First-principles data

DFT-LDA run on BiSbTe2I2 (space group Pm) (remark: doubtful: it includes the strain energy of another functional's geometry) finished: alloy formation enthalpy from the P3m1 parent compounds BiTeI and SbTeI = 0.630 meV/atom
r2SCAN meta-GGA run on CaCoF6 (space group R-3m) (remark: without LO-TO splitting) finished: highest Γ-point phonon frequency = 598 1/cm
DFT-LDA run on KLiMg2Bi2 (space group P4mm) finished: volume = 29 Å³ per atom
HSE12s run on TaIrRhIn (space group I-4m2) finished: calculated bandgap = 0.0 eV
WC run on FeAl (space group Imma), biaxially strained by +2% in the (001) plane finished: D(E) averaged from about 0.2 eV below to about 0.2 eV above EF = 0.757 states/eV per atom, Fermi-surface average of vF = 3.068 10⁵ m/s, spin polarization around the Fermi energy = -47.68 %, maximum local spin moment = 2.010 Bohr magnetons; vs experimental value: unstrained FeAl (Pm-3m): ordered moment 0 μB (for Fe)
MACE-MPA-0 (machine-learned potential) run on Sn2Pb2SSe3 (space group R3m) finished: wavenumber of the lowest-lying optical phonon at the Brillouin zone centre (negative if imaginary) = 19.63 1/cm
DFT (PBEsol) run on VRu2Zn (space group P4/mmm), -1.5% [110] uniaxial strain (remark: doubtful: differences from other cells or methods may come from unequal k-meshes, smearings or other settings; without LO-TO splitting) finished: highest Γ-point phonon frequency = 257 1/cm
r2SCAN meta-GGA run on Al4NAs3 (space group Amm2), +1% biaxial strain in the (001) plane finished: volume = 19 Å³ per atom